DFT results

formula  symmetry  case  method  result  expt.
MoSTe  P3m1  +0.8% biaxial strain in the (0001) plane  PBE+D3(BJ)  lattice constant a 3.346 Å; lattice constant c 25.64 Å; density 6.828 g/cm³; mean distance to the nearest neighbour 2.544 Å; shortest distance from Mo to its first shell of neighbours 2.420 Å; longest distance from Mo to its first shell of neighbours 2.716 Å  -
orthorhombic ordered Sn0.5Ge0.5O2  Cmmm  (001) in-plane biaxial strain of +1%  PBEsol  lattice constant a 6.515 Å; lattice constant b 6.628 Å; lattice constant c 3.040 Å; density 6.461 g/cm³; mean distance to the nearest neighbour 1.938 Å; shortest distance from Sn to its first shell of neighbours 2.036 Å  -
tetragonal BaSrHf2O6  P4/mmm  2.5 GPa  PBE  lattice constant a 4.158 Å; lattice constant c 8.316 Å; density 7.829 g/cm³; mean distance to the nearest neighbour 2.242 Å; shortest distance from O to its first shell of neighbours 2.051 Å; longest distance from O to its first shell of neighbours 2.107 Å  -
body-centered cubic Mo  -  20 GPa  PBEsol  lattice constant a 3.066 Å; density 11.06 g/cm³; mean distance to the nearest neighbour 2.655 Å; shortest distance from Mo to its first shell of neighbours 2.655 Å; longest distance from Mo to its first shell of neighbours 2.655 Å; change in volume -6.070 %  Mo (bcc, Im-3m) at ambient pressure: a = 3.15 Å (298 K); Mo (cubic, Im-3m) at ambient pressure: density 10.2 g/cm³
orthorhombic NiCuAl2  Imm2  uniaxial [001] strain of +1%  PBEsol  lattice constant a 2.738 Å; lattice constant b 7.756 Å; lattice constant c 4.783 Å; density 5.761 g/cm³; mean distance to the nearest neighbour 2.479 Å; shortest distance from Ni to its first shell of neighbours 2.474 Å  -
monoclinic HfSi3O8  P2  (001) in-plane biaxial strain of -1.5%  PBE  lattice constant a 4.335 Å; lattice constant b 5.070 Å; lattice constant c 4.790 Å; density 6.181 g/cm³; mean distance to the nearest neighbour 1.782 Å; shortest distance from O to its first shell of neighbours 1.712 Å  -
Fe2Co3PtNi2  Pmmm  -  PBEsol  lattice constant a 3.584 Å; lattice constant b 3.598 Å; lattice constant c 6.993 Å; density 11.07 g/cm³; mean distance to the nearest neighbour 2.469 Å; shortest distance from Ni to its first shell of neighbours 2.460 Å  -
orthorhombic La2PtAlSn2  Imm2  (001) in-plane biaxial strain of +0.8%  PBE  lattice constant a 4.482 Å; lattice constant b 4.483 Å; lattice constant c 16.23 Å; density 7.511 g/cm³; mean distance to the nearest neighbour 2.890 Å; shortest distance from Sn to its first shell of neighbours 2.629 Å  -
hexagonal Zr2CoAsP  P6_3/mmc  -  PBE  lattice constant a 3.959 Å; lattice constant c 12.36 Å  -
rhombohedral TiSi3O8  R3m  -  LDA  lattice constant a 5.351 Å; lattice constant c 26.82 Å; density 1.948 g/cm³; mean distance to the nearest neighbour 1.622 Å; shortest distance from Si to its first shell of neighbours 1.598 Å; longest distance from Si to its first shell of neighbours 1.625 Å  -
tetragonal KLaTi2O6  P4/mmm  -  PBE  lattice constant a 3.933 Å; lattice constant c 7.886 Å; density 5.032 g/cm³; mean distance to the nearest neighbour 2.115 Å; shortest distance from La to its first shell of neighbours 2.669 Å; longest distance from La to its first shell of neighbours 2.781 Å  -
trigonal Mg3Zn3S5Se  P3m1  uniaxial [11-20] strain of -1.5%  r²SCAN  lattice constant a 3.940 Å; lattice constant c 19.36 Å; density 3.280 g/cm³; mean distance to the nearest neighbour 2.383 Å; shortest distance from S to its first shell of neighbours 2.330 Å; longest distance from S to its first shell of neighbours 2.451 Å  -
tetragonal LuBa2Cu3O6  P4/mmm  (001) in-plane biaxial strain of -0.8%  r²SCAN  lattice constant a 3.792 Å; lattice constant c 12.01 Å; density 7.079 g/cm³; mean distance to the nearest neighbour 2.054 Å; shortest distance from Ba to its first shell of neighbours 2.738 Å; longest distance from Ba to its first shell of neighbours 2.947 Å  unstrained LuBa2Cu3O6 (P4/mmm): a = 3.84, c = 11.841 Å (diffraction)
orthorhombic ordered Ta0.5Nb0.5O2  Cmmm  12 GPa  PBE  lattice constant a 6.930 Å; lattice constant b 6.940 Å; lattice constant c 2.856 Å; density 8.169 g/cm³; mean distance to the nearest neighbour 1.992 Å; shortest distance from Nb to its first shell of neighbours 2.000 Å  -
rhombohedral CdHgSeTe  R3m  -  PBE  lattice constant a 4.553 Å; lattice constant c 22.28 Å; density 6.471 g/cm³; mean distance to the nearest neighbour 2.752 Å  -
rhombohedral Al2O3  R3m  uniaxial [0001] strain of -2.4%  PBEsol  lattice constant a 3.026 Å; lattice constant c 16.87 Å; density 3.796 g/cm³; mean distance to the nearest neighbour 1.850 Å; shortest distance from Al to its first shell of neighbours 1.747 Å; longest distance from Al to its first shell of neighbours 1.985 Å  unstrained Al2O3 (corundum, R-3c): density 4 g/cm³ (ruby)